Calculated properties

We ran PET-OMAD-S (machine-learned potential) on LiAgIn2S4 [#82] (on the lattice of LiAgIn2Se4) and found that its bulk modulus B is 24 GPa.
We ran PET-OMat-S (machine-learned potential) on TaSiGe2 [P-4m2] (remark: without LO-TO splitting) and found that its top zone-centre optical mode is 324 1/cm.
When Cd3ZnS2Se2 [Cmm2] is calculated with r2SCAN (remark: without LO-TO splitting), the top zone-centre optical mode is 277 1/cm.
We ran LDA on Ti2SSe2Te [#156] (+1.5% biaxial strain in the (0001) plane) (remark: doubtful) and found that its mean density of states in a window of roughly ±0.2 eV centred on E_F is 0.532 states/eV per atom.
When NiCr2O4 [#227] is calculated with r2SCAN, the total magnetic moment per atom is 0.57 μB/atom. In the lab, it shows a saturation moment per atom of 0.043 μB (spinel).
We ran PBE on a sheet of HfWTe2Se2 and found that its calculated band gap is 0.00 eV.
When CuInGeSe4 [#82] (-2% biaxial strain in the (001) plane) is calculated with PBE+D3(BJ), the calculated minimum direct band gap is 0.383 eV.
When TaSbO5 [#10] (+1.2% biaxial strain in the (001) plane) is calculated with PET-MAD-S 1.6 (machine-learned potential), the strain energy E_s is 5.210 meV atom⁻¹ and the direction-averaged in-plane stress σ_ip (positive for tension) is 5.686 GPa.
We ran PBEsol on Co2PtCuAl2 [P-4m2] and found that its lattice constant a is 4.137 angstrom, its lattice parameter c is 5.300 angstrom, its crystallographic density D_x is 7.880 g/cc and its average nearest-neighbor distance ⟨d_NN⟩ is 2.432 angstrom.
When Ba2SeS [P4/mmm] (+1.2% biaxial strain in the (001) plane) is calculated with PBEsol, the strain energy E_s is 2.805 meV atom⁻¹ and the direction-averaged in-plane stress σ_ip (positive for tension) is 1.212 GPa.
When Mg2CdZnO4 [P4/mmm] is calculated with PW91 (remark: doubtful: it includes the strain energy of another functional's geometry), the formation energy from the elements is -1.86 eV/atom.
When ZnSiO3 [#44] is calculated with SevenNet-l3i5+D3(BJ) (machine-learned potential) (remark: without LO-TO splitting), the top zone-centre optical mode is 846 1/cm.
When LaLuO3 [#156] (-1.6% biaxial strain in the (0001) plane) is calculated with HSE06@PBE, the calculated band gap is 6.05 eV. Experimentally, unstrained LaLuO3 (perovskite, Pnma) has an optical gap of 5.6 eV.
We ran PBE on Y3InN4 [#65] and found that its calculated band gap is 0.90 eV.
We ran HSE06@PBE on ordered Ge0.1Si0.9 [#82] and found that its calculated band gap is 1.11 eV.
We ran PBEsol on stishovite (SiO2) [P42/mnm] (at 4 GPa) and found that its total (electronic + ionic) dielectric constant is 10.5. Measurements on SiO2 (phase not stated) at ambient pressure find a static permittivity of 3.9.
When ordered Cd0.5Zn0.5Te [#164] is calculated with r2SCAN+rVV10, the harmonic mean of the directional hole effective masses is 0.348 m_0.
When hexagonal BaTiO3 [P63/mmc] (-2% uniaxial strain along [1-100]) is calculated with rigid-ion Morse (force field), the strain energy E_s is 3.468 meV atom⁻¹ and the stress along the uniaxial loading direction (positive for tension) is -4.222 GPa.
We ran PET-MAD-S 1.6+D3(BJ) (machine-learned potential) on anatase TiO2 [#141] (+2% biaxial strain in the (001) plane) and found that its cell volume per atom is 11.4 A^3/atom. As measured, unstrained TiO2 (I41/amd) has a volume of 11.36 Å³/atom (diffraction).
We ran LDA on Al2PSb [R3m] (+1% biaxial strain in the (0001) plane, other dimensions held) and found that its strain energy E_s is 2.472 meV atom⁻¹ and its direction-averaged in-plane stress σ_ip (positive for tension) is 1.605 GPa.
When CaCd2ZnO4 [Pm] (Pm order with 62% unlike pairs) is calculated with PBE, the calculated band gap is 0.73 eV.
When HgF2 [Fm-3m] (at 2.5 GPa) is calculated with PBE+D3(BJ), the cell volume per atom is 14.4 A^3/atom. Measurements on HgF2 (Fm-3m) at ambient pressure find a volume of 14.17 Å³/atom (diffraction).
We ran r2SCAN on AgZnCrF6 [#102] and found that its total magnetic moment per atom is 0.33 μB/atom.
We ran SevenNet-0 (machine-learned potential) on WC-type TaC (at 3 GPa) and found that its Hill shear modulus is 112.1 GPa, its VRH Young's modulus is 298.2 GPa and its enthalpy referenced to the rock salt (B1) polymorph is 390.9 meV atom⁻¹. Measurements on TaC (Fm-3m) at ambient pressure find a shear modulus of 216 GPa (room-temperature experiment of Brown et al. 1966) and a Young's modulus of 560 GPa.
When Hf2WVO8 [#12] (-2% biaxial strain in the (001) plane) is calculated with MACE-MPA-0 (machine-learned potential), the cell volume per atom is 12.1 A^3/atom.
We ran PET-OMAD-S (machine-learned potential) on HfGe4SiN8 [R3m] and found that its Hill shear modulus is 125.9 GPa, its VRH Young's modulus is 321.6 GPa, its elastic constant C11 is 442.4 GPa, its elastic constant C12 is 167.6 GPa, its elastic constant C13 is 111.7 GPa and its elastic constant C33 is 496.9 GPa.
We ran PBEsol on K2AgGaCl6 [#225] and found that its cell volume per atom is 24.8 A^3/atom.
When NbNiSi [#216] is calculated with PBEsol, the lattice constant a is 5.614 angstrom, the crystallographic density D_x is 6.744 g/cc and the average nearest-neighbor distance ⟨d_NN⟩ is 2.431 angstrom.
We ran r2SCAN on Ba2ZrVO6 [#139] and found that its max. atomic spin moment m_s is 0.970 Bohr magnetons.
When RbLuSeTe [#25] is calculated with PW91 (remark: doubtful: it includes the strain energy of another functional's geometry), the formation energy from the elements is -1.34 eV/atom.
When cubic BaZrO3 (+2% biaxial strain in the (111) plane, other dimensions held) is calculated with GLLB-SC, the calculated band gap is 5.87 eV. Experiment gives unstrained BaZrO3 (cubic perovskite, Pm-3m) a band gap of 5.3 eV.
When CoAg2Cu [#160] is calculated with TPSS, the total magnetic moment per atom is 0.44 μB/atom.